DFT results

formula & symmetry & case & theory & remark & result & experiment \\
\hline
tetragonal Ag$_2$BaSiS$_4$ & I$\bar{4}$2m & (101) surface & r²SCAN & - & surface formation energy 0.49 J/m2 & - \\
cubic ordered Mg$_2$Ge$_{0.0625}$Si$_{0.9375}$ & Im$\bar{3}$m & - & r2SCANh & - & volume 21.2 Å^3/atom & - \\
cubic Ni$_2$Nb & Fd$\bar{3}$m & (210) surface & r²SCAN & - & surface formation energy 2.68 J/m2 & - \\
orthorhombic Ni$_5$Mn$_2$Ge & Pbam & - & r²SCAN & - & formation enthalpy -0.27 eV atom⁻¹ & - \\
tetragonal Ga$_5$PtTm & P4/mmm & (112) surface & r²SCAN & - & surface formation energy 0.89 J/m2 & - \\
tetragonal ZrAsS & P4/nmm & - & r2SCAN+rVV10 & - & compression modulus 124 GPa & - \\
tetragonal CuLaOS & P4/nmm & - & HSE & - & formation enthalpy -2.22 eV atom⁻¹ & - \\
trigonal Sr$_2$H$_3$I & P$\bar{3}$m1 & - & r²SCAN & - & rigidity modulus 22 GPa; tensile modulus 55 GPa & - \\
MnAs2O6 & P-31m & - & HSE & - & maximum local moment m$_{max}$ 4.36 Bohr magnetons; μ_0M_s 0.00 T; energy of the lowest non-ferromagnetic order relative to the ferromagnetic state -4 meV per magnetic atom & - \\
rhombohedral AlCdSbSe & R3m & - & r2SCAN+rVV10, averaged at 300 K & - & average hole effective mass 0.43 m₀ & - \\
kukharenkoite-(La) (Ba$_2$LaC$_3$O$_9$F) & - & - & r²SCAN & - & net magnetic moment μ 0.00 Bohr magnetons per atom & - \\
orthorhombic ZrHfP & Pnma & - & r²SCAN & - & density 9.03 g/cm3; energy relative to competing phases 12 meV/atom; cohesive energy E$_c$ 6.29 eV atom⁻¹; density of states at the Fermi energy 0.59 per eV per atom & - \\
rhombohedral Ni$_8$MnMg$_3$ & R3m & - & r²SCAN & - & rigidity modulus 73 GPa; tensile modulus 187 GPa & - \\
Nd63Hf & Fm-3m & - & r²SCAN & 4f levels left out & theoretical band-gap energy 0.00 eV & - \\
1T-CrSe$_2$ & - & - & r2SCAN+rVV10 & - & barrier height for layer gliding 5.63 meV/Å²; interlayer sliding barrier (at the harder gap if there are two) 5.63 meV/Å² & - \\
orthorhombic Ba$_2$Sb$_2$O$_7$ & Imma & (211) surface & r2SCAN+rVV10 & - & surface formation energy 1.32 J/m2 & - \\
Y2AgSe & Cmcm & - & r²SCAN & - & density 6.17 g/cm3; energy relative to competing phases -8 meV/atom; cohesive energy E$_c$ 4.60 eV atom⁻¹; density of states at the Fermi energy 0.50 per eV per atom & - \\
trigonal VTi$_3$C$_2$Sb$_2$ & P3m1 & (0001) surface & r²SCAN & - & r2SCAN-calculated nitrogen adsorption energy ΔE_N -1.17 eV & - \\
Sc3Bi2Te & C2/m & - & r²SCAN & - & volume 26.6 Å^3/atom & - \\
cubic ordered In$_{0.75}$Ga$_{0.25}$P & P$\bar{4}$3m & - & HSE & - & theoretical smallest direct band-gap energy E$_g$,dir 1.58 eV; theoretical SOC-corrected band gap 1.54 eV & In0.75Ga0.25P (P63mc): band gap 1.6 eV (nanostructure, 10 K, photoluminescence assigned to band-to-band emission) \\
defect chalcopyrite Al$_2$CdTe$_4$ & I$\bar{4}$ & - & r²SCAN & - & density 4.85 g/cm3; energy relative to competing phases -22 meV/atom; cohesive energy E$_c$ 3.06 eV atom⁻¹ & density 5.1 g/cm³ (defect chalcopyrite (uncertain)) \\
monoclinic Nb$_2$TiC$_2$ & C2/c & (10$\bar{1}$) surface & r²SCAN & on (10−1), with the saddle 0.97 eV below the gas & r2SCAN activation energy for H$_2$O dissociation from the gas phase 0.00 eV & - \\
orthorhombic GaCdCuS$_3$ & C222$_1$ & (130) surface & r2SCAN+rVV10 & - & ionization potential (semilocal DFT) 5.32 eV; semi-local DFT electron affinity (EA) 4.22 eV & - \\
orthorhombic W$_7$NbRh$_{16}$O$_{48}$ & Fmmm & - & r²SCAN & - & density 8.10 g/cm3; energy relative to competing phases 2 meV/atom; cohesive energy E$_c$ 5.50 eV atom⁻¹; density of states at the Fermi energy 0.23 per eV per atom & - \\